Computed values

GGA-PBEsol predicts that IGZO (R3m) has a mean atomic volume of 12 Å3/atom.
SevenNet-l3i5 (machine-learned potential) gives Mg5S3Te2 (I-4m2) a mean atomic volume of 27 Å3/atom.
GGA-PBE predicts that Sn3Se2Te (Immm) has a mean atomic volume of 29 Å3/atom.
PET-OMat-S (machine-learned potential) gives selenium monosulfide (P4/mmm) a mean atomic volume of 20 Å3/atom.
rigid-ion Morse (force field) predicts that Co2TiSnO6 (R3) has a mean atomic volume of 11 Å3/atom.
PET-OMAD-S (machine-learned potential) predicts that Ag6LiKSe4 (Cm) has a mean atomic volume of 23 Å3/atom.
MACE-MPA-0+D3(BJ) (machine-learned potential) gives GaInS2 (P-3m1) a mean atomic volume of 25 Å3/atom.
MACE-MPA-0+D3(BJ) (machine-learned potential) predicts that Zn2GaAlIn2O8 (R3m) has a mean atomic volume of 12 Å3/atom.
DFT-LDA gives PbSn3S4 (Pm-3m) a mean atomic volume of 23 Å3/atom.
PET-OMat-S (machine-learned potential) gives CoIrSi4 (P4/mmm) a mean atomic volume of 14 Å3/atom.
SevenNet-0 (machine-learned potential) predicts that TaNbAsP (Imm2) has a mean atomic volume of 17 Å3/atom.
PET-OMat-S (machine-learned potential) predicts that NbTaBiGe2Sb (Imm2) has a mean atomic volume of 20 Å3/atom.
MACE-MPA-0+D3(BJ) (machine-learned potential) predicts that BiSrS2F (P4/nmm) has a mean atomic volume of 23 Å3/atom. When BiSrS2F (P4/nmm) is measured, the volume is 22.98 Å³/atom (300 K, diffraction).
r²SCAN predicts that Zn3MgO4 (Pm-3m) has a mean atomic volume of 10 Å3/atom.
PET-OMAD-S (machine-learned potential) predicts that hcp iron (P63/mmc) has a mean atomic volume of 10 Å3/atom. In the lab, Fe (Im-3m) shows a volume of 11.73 Å³/atom (diffraction).
GGA-PBEsol gives SnSiO4 (Cmmm) a mean atomic volume of 10 Å3/atom.
rev-vdW-DF2 predicts that aluminium chloride (C2/m) has a mean atomic volume of 22 Å3/atom. Measurements on AlCl3 (C2/m) find a volume of 22.09 Å³/atom (diffraction).
GGA-PBEsol gives LaTiGe2 (Cmcm) a mean atomic volume of 21 Å3/atom.
SevenNet-l3i5 (machine-learned potential) predicts that PdNiSi2 (Pmn21) has a mean atomic volume of 14 Å3/atom.
MACE-MPA-0 (machine-learned potential) gives Nb3TaLi4O12 (R3) a mean atomic volume of 11 Å3/atom.
DFT-LDA predicts that CdZnMg2Cl8 (P-1) has a mean atomic volume of 21 Å3/atom.
GGA-PBEsol gives geikielite (magnesium titanate) a mean atomic volume of 10 Å3/atom. As measured, it has a volume of 10.25 Å³/atom (diffraction).
rVV10 predicts that PbSiCTe (R3m) has a mean atomic volume of 27 Å3/atom.
PBE+D3(BJ) gives Mo3S4SeTe (Cm) a mean atomic volume of 19 Å3/atom.